Mg6SiSn2 (Immm) / TPSS / cell volume per atom 25 Å^3/atom
Mg4TeO7 (F-43m), Al(Mg) center, 1 in 8 / GGA-PBEsol (remark: doubtful) / total spin moment per cell 0.066 μB / maximum site-projected spin moment 0.012 μB
Hf3Ti2N5 (C2/m) / GGA-PBE / electronic DOS in a window of about ±0.2 eV centered on the Fermi energy 0.396 states/eV per atom / shear modulus (VRH average) 158.6 GPa / Hill-averaged Young's modulus 393.4 GPa / νH 0.240 / vL (polycrystal) 6.621 km s⁻¹ / polycrystalline transverse sound velocity 3.870 km s⁻¹
Ga3NAs2 (P3m1), Se(As) center (site 2 of 2), 1 in 8 / GGA-PBEsol / lattice constant a 3.758 angstrom / c-axis lattice parameter 9.275 angstrom / average nearest-neighbor distance at the 4-coordinate dopant site 2.489 angstrom / relative change in mean atomic volume 0.825 %
(110) half-Heusler ScAuSn surface, 20.7 Å film / r²SCAN / computed band gap 0.0 eV
(010) GaAlAs2 surface (Cm), 4.0 Å film / GGA-PBEsol / γ_surf 0.6 J m-2
AuCuCd2Pb2 (F222) / PET-MAD-S 1.6 (machine-learned potential) (remark: without LO-TO splitting) / maximum zone-center phonon frequency (no LO-TO splitting) 169 cm-1
(001) ZrTiO4 surface (P2/c), 10.3 Å film / DFT-LDA / computed band gap 2.2 eV [lab value: bulk ZrTiO4 (alloy, Pbcn): band gap 3.65 eV (diffuse reflectance at room temperature)]